crystal; symmetry; system; method; result; measured
Sb2S2Te; -; atomically thin sheet; HSE06+D3; "a 3.994 Å; avg. NN distance r_NN 2.756 Å; thickness d from the bottommost to the topmost atom 6.875 Å"; -
tetragonal yttrium cobalt ruthenium germanide Y2Co3RuGe4; P-4m2, no. 115; -; GGA-PBEsol; "a 4.000 Å; unit-cell edge length c 9.905 Å; density 7.818 g cm⁻³; avg. NN distance r_NN 2.488 Å; mean bond length at the Ge site for 5-fold coordination 2.377 Å"; -
hexagonal MgAu2Ga intermetallic; P63/mmc, no. 194; -; r2SCAN meta-GGA; "a 4.378 Å; unit-cell edge length c 8.699 Å; density 11.22 g cm⁻³; avg. NN distance r_NN 2.706 Å; mean bond length at the Ga site for 6-fold coordination 2.647 Å"; a = 4.402, c = 8.54 Å (297 K, X-ray diffraction)
tetragonal MgPbBi2 intermetallic; P4/mmm, no. 123; -; GGA-PBEsol; "a 4.036 Å; unit-cell edge length c 6.945 Å; density 9.534 g cm⁻³; avg. NN distance r_NN 3.263 Å; mean bond length at the Mg site for 10-fold coordination 3.309 Å"; -
α-SnO; P4/nmm; -; r²SCAN+D3(BJ); "a 3.800 Å; unit-cell edge length c 4.769 Å; density 6.497 g cm⁻³; avg. NN distance r_NN 2.221 Å; mean bond length at the Sn site for 4-fold coordination 2.221 Å"; a = 3.81 Å (tP4), density 6.4465 g/cm³ (273 K, specific gravity, calcined at 300 C)
tetragonal OsCoSn4 intermetallic; I422, no. 97; -; GGA-PBEsol; "a 6.381 Å; unit-cell edge length c 5.494 Å; density 10.75 g cm⁻³; avg. NN distance r_NN 2.755 Å; mean bond length at the Co site for 10-fold coordination 2.756 Å"; -
PbZnSeTe; -; atomically thin sheet, bilayer, 180° twist, Se on top of Zn; HSE06+D3; "a 4.267 Å; avg. NN distance r_NN 2.683 Å; thickness d from the bottommost to the topmost atom 13.35 Å; center-to-center interlayer distance 8.371 Å"; -
Ta3Zn; Pm-3n; -; r2SCAN meta-GGA; "a 5.149 Å; density 14.80 g cm⁻³; avg. NN distance r_NN 2.651 Å; mean bond length at the Ta site for 14-fold coordination 2.992 Å"; -
tetragonal NbGa intermetallic; I41/amd, no. 141; -; r2SCAN meta-GGA; "a 3.652 Å; unit-cell edge length c 19.79 Å; density 8.185 g cm⁻³; avg. NN distance r_NN 2.528 Å; mean bond length at the Ga site for 9-fold coordination 2.679 Å"; -
orthorhombic lead tin sulfide Pb3SnS4; Pmm2, no. 25; -; r2SCAN meta-GGA; "a 4.195 Å; length of lattice vector b 8.384 Å; unit-cell edge length c 6.026 Å; density 6.806 g cm⁻³; avg. NN distance r_NN 2.812 Å; mean bond length at the S site for 6-fold coordination 2.983 Å"; -
lead bismuth sulfide Pb2Bi2S5; -; atomically thin sheet, bilayer, one layer rotated by 180°, S directly above S; r²SCAN+rVV10; "a 4.081 Å; avg. NN distance r_NN 2.850 Å; thickness d from the bottommost to the topmost atom 30.83 Å; center-to-center interlayer distance 17.26 Å"; -
orthorhombic NbMnFe intermetallic; Imma, no. 74; -; r2SCAN meta-GGA; "a 4.672 Å; length of lattice vector b 4.851 Å; unit-cell edge length c 6.712 Å; density 8.895 g cm⁻³; avg. NN distance r_NN 2.490 Å; mean bond length at the Nb site for 16-fold coordination 2.820 Å"; -